First-principles data

When GeSi2 (P-3m1, trigonal) (-1.2% strain applied along the [1-100] axis) is calculated with GW (G0W0 from PBE) (remark: doubtful: the k-points may have missed a band edge, or a crossing of bands), the calculated band gap is 0.86 eV. We ran PW91 on Hf3TiN4 (R-3m, rhombohedral) (+0.8% (10-10) biaxial strain) and found that its calculated band gap is 0.00 eV. We ran rVV10 on PbSiGe2 (P-4m2) (on the lattice of SnSiGe2) and found that its calculated band gap is 0.00 eV. We ran HSE06 on ScInAl2N4 (P3m1) (-3% biaxial strain in the (10-10) plane) and found that its calculated band gap is 2.71 eV. When MgZn2O3 (C2, monoclinic) is calculated with PBE0@PBE, the calculated band gap is 3.97 eV. Experimentally, MgZn2O3 (alloy, P63mc) has a band gap of 3.99 eV (film, optical transmission). When Zn2AsI (P-6m2) is calculated with r²SCAN+SOC, the calculated band gap is 0.00 eV. When In5Sb3As2 (I-4m2) (-2.25% biaxial strain in the (001) plane, other dimensions held) is calculated with PBE, the calculated band gap is 0.00 eV. In the lab, unstrained InAs0.4Sb0.6 (alloy, F-43m) shows an optical gap of 0.1 eV (298 K, approximate composition of gap minimum; may be raised by Moss-Burstein shift, optical absorption). We ran PW91 on rutile-type silica (P = 9 GPa) and found that its calculated band gap is 5.46 eV. As measured, SiO2 (P42/mnm) at ambient pressure has an optical gap of 8.75 eV (single crystal, 290 K, optical absorption threshold). We ran HSE06@PBE on BeHgZn2Te4 (Pmm2, orthorhombic) (Pmm2-ordered, unlike-pair fraction 29%) and found that its calculated band gap is 1.77 eV. When CdZnSn2O6 (R3, rhombohedral) is calculated with GLLB-SC, the calculated band gap is 2.86 eV. We ran AM05 on GaAlSb2 (Cm, monoclinic) (-2% (001) biaxial strain) and found that its calculated band gap is 0.00 eV. We ran HSEsol on antiperovskite Ca3NBi (Pm-3m) and found that its calculated band gap is 1.02 eV. We ran r²SCAN on Zn2HfSnO6 (R3, rhombohedral) (-1.5% strain applied along the [0001] axis) and found that its calculated band gap is 3.14 eV. When Fe3CoPt4Ni4 (Pmm2, orthorhombic) is calculated with PBEsol, the calculated band gap is 0.00 eV. We ran LDA on CrMoN2 (P-6m2, hexagonal) (using the TiMoN2 cell parameters) and found that its calculated band gap is 0.00 eV. We ran HSE06 on a sheet of SnBr2 and found that its calculated band gap is 2.97 eV. We ran vdW-DF-cx on Cu2CN2 (I4/mmm) (-2.25% biaxial strain in the (100) plane, other dimensions held) and found that its calculated band gap is 0.40 eV. We ran r²SCAN on HfTaSi2 (P4/mmm, tetragonal) and found that its calculated band gap is 0.00 eV. When aluminium chloride (AlCl3) (C2/m, monoclinic) ((001) biaxial strain, ε∥ = +2%, ε⊥ = 0) is calculated with HSE06, the calculated band gap is 6.59 eV. We ran PBE0 on Ge2STe (Cm, monoclinic) (+2% (001) biaxial strain) and found that its calculated band gap is 1.14 eV. When Hf2GaAl (Cmmm, orthorhombic) ((010) biaxial strain, ε∥ = +2%, ε⊥ = 0) is calculated with LDA, the calculated band gap is 0.00 eV. When CeLaRu4 (F-43m, cubic) (P = 4 GPa) is calculated with PBEsol, the calculated band gap is 0.00 eV. We ran WC on magnesium germanium nitride (MgGeN2) (P3m1, trigonal) (P = 4 GPa) and found that its calculated band gap is 0.27 eV. Measurements on MgGeN2 (Pna21) find a band gap of 4.28 eV (film, optical transmittance). When Ta2NbC3 (I4/mmm, tetragonal) (under +1.5% shear between [100] and [001]) is calculated with LDA, the calculated band gap is 0.00 eV. We ran rev-vdW-DF2 on spinel hafnium(IV) nitride and found that its calculated band gap is 0.88 eV. Experimentally, Hf3N4 (cubic (c-Hf3N4), I-43d) has a band gap of 1.8 eV. We ran r²SCAN+rVV10 on TaW3S8 (Cm, monoclinic) and found that its calculated band gap is 0.00 eV. When wurtzite cadmium telluride (P6_3mc, hexagonal) (+1% strain applied along the [1-100] axis) is calculated with PBEsol, the calculated band gap is 0.69 eV. Measurements on CdTe (P63mc) find a band gap of 1.47 eV (film, UV-Vis absorption). We ran LDA on half-Heusler titanium cobalt antimonide (+2.4% strain applied along the [110] axis) and found that its calculated band gap is 1.03 eV. We ran r²SCAN on an atomically thin sheet of PtPdSe2S2 (uniaxial strain of +1% parallel to the shortest primitive vector) and found that its calculated band gap is 1.41 eV. We ran HSE06@PBE on BiSb3Se4Te2 (Pm, monoclinic) (+1.6% (001) biaxial strain) and found that its calculated band gap is 0.57 eV. We ran r²SCAN on LaPO4 (I41/amd) and found that its calculated band gap is 5.49 eV. Measurements on LaPO4 (P21/c) find an optical gap of 8.0 eV (host exciton creation energy near 10 K). We ran PBE on Hf3GeO8 (Pmm2) (on the lattice of Hf3ZrO8) and found that its calculated band gap is 1.52 eV.